Computed values

- Hg3Te2Br2 (I213): r2SCAN+D3 atomic volume 31.7 Å³/atom [experimental value: volume = 31.01 Å³/atom (diffraction)]
- inverse spinel nickel ferrite (Imma): HSE atomic volume 10.3 Å³/atom
- AlCrSbO6 (P312): r2SCAN+U atomic volume 9.7 Å³/atom
- tetragonal Li₃FeS₄ (I4̄2m): GGA-PBE atomic volume 19.9 Å³/atom
- CsLuGeS4 (R-3): r2SCAN+rVV10 atomic volume 31.6 Å³/atom
- hexagonal ThNi₂Pt₃ (P6/mmm): r²SCAN atomic volume 16.6 Å³/atom
- cubic Cs₂CuCo(CN)₆ (Fm3̄m), non-spin-polarized: r2SCAN+rVV10 atomic volume 17.5 Å³/atom
- monoclinic K₃AgTe₅ (P2/m): r2SCAN+rVV10 atomic volume 36.7 Å³/atom
- Zr2AsSe2 (R-3m): r2SCAN+rVV10 atomic volume 23.3 Å³/atom
- hexagonal LuBiCl₃F₃ (P6̄): HSE atomic volume 17.9 Å³/atom
- orthorhombic MnVO₃ (Cmcm): PBE+U atomic volume 15.4 Å³/atom
- CaAg3PS (F-43m): r2SCAN+rVV10 atomic volume 19.8 Å³/atom